Calculated properties

- C7Si6Sn in R3m: PET-MAD-S 1.6 (machine-learned potential) V/N 11 Å3/atom
- ordered CdSe0.5Te0.5 in R3m, -2% biaxial strain parallel to (0001): Stillinger-Weber (force field) V/N 30 Å3/atom
- Hf2N5NbZr2 in R3m, -3% biaxial strain parallel to (0001): SevenNet-0 (machine-learned potential) V/N 12 Å3/atom
- HfN5Nb4 in I4/mmm, under 3 GPa: GGA-PBE V/N 11 Å3/atom
- LiNbO3 in C2/m, -0.8% uniaxial strain parallel to [010]: GGA-PBEsol V/N 12 Å3/atom; vs lab value: unstrained LiNbO3 (R3c): volume = 10.55 Å³/atom (diffraction)
- ordered Mg0.5Cd0.5F2 in Cmmm: GGA-PBE V/N 14 Å3/atom
- low cristobalite (O2Si): non-SCC DFTB (tight binding) V/N 14 Å3/atom; vs lab value: volume = 14.35 Å³/atom (diffraction)
- SnSi2O6 in C2: rigid-ion Morse (force field) V/N 15 Å3/atom
- C16 NiZr2, -1.5% uniaxial strain parallel to [100]: GGA-PBE V/N 18 Å3/atom; vs lab value: unstrained NiZr2 (I4/mcm): volume = 18.32 Å³/atom (diffraction)
- rock-salt OZn, -1% biaxial strain parallel to (001): PET-MAD-S 1.6+D3(BJ) (machine-learned potential) V/N 9 Å3/atom; vs lab value: unstrained OZn (P63mc): volume = 11.90 Å³/atom (298 K, diffraction)
- Li2TiGeO5 in P4/nmm: PET-OMat-S (machine-learned potential) V/N 11 Å3/atom
- delta′-NTi2, -3% biaxial strain parallel to (001): GFN1-xTB (tight binding) V/N 12 Å3/atom; vs lab value: unstrained NTi2 (I41/amd): volume = 12.58 Å³/atom (diffraction)
- MnO2 in P42nm: GGA-PBE V/N 9 Å3/atom; vs lab value: MnO2 (P42/mnm): volume = 9.21 Å³/atom (diffraction)
- mitrofanovite Pt3Te4, -0.8% biaxial strain parallel to (0001): LDA V/N 23 Å3/atom; vs lab value: unstrained Pt3Te4 (R-3m): volume = 23.21 Å³/atom (diffraction)
- MoN2Zr in P-6m2: GGA-PBEsol V/N 11 Å3/atom
- WMo3N2 in Cm, -1.5% biaxial strain in the (001) plane: r²SCAN V/N 12 Å3/atom
- B2 NbRu in Pm-3m: revTPSS V/N 16 Å3/atom; vs lab value: volume = 16.14 Å³/atom (diffraction)
- SnGe2 in Pnnm: PET-OMAD-S (machine-learned potential) (remark: doubtful: it relaxed to a cell whose proportions differ from the given one's by over 8%) V/N 23 Å3/atom
- nickeline (AsNi) in P63/mmc, -1% biaxial strain parallel to (0001): GGA-PBE V/N 14 Å3/atom; vs lab value: unstrained AsNi (P63/mmc): volume = 14.07 Å³/atom (diffraction)
- Al3As2Sb in P3m1: PET-OMAD-S (machine-learned potential) V/N 25 Å3/atom
- delta-NTa: GGA-PBEsol V/N 10 Å3/atom; vs lab value: NTa (P6/mmm): volume = 11.28 Å³/atom (diffraction)
- Ag2F6InK in Fm-3m: PET-MAD-S 1.6 (machine-learned potential) V/N 18 Å3/atom
- CuZr in R-3m: PET-OMat-S (machine-learned potential) V/N 18 Å3/atom
- CdO4PdSr2 in P4/mmm: LDA V/N 17 Å3/atom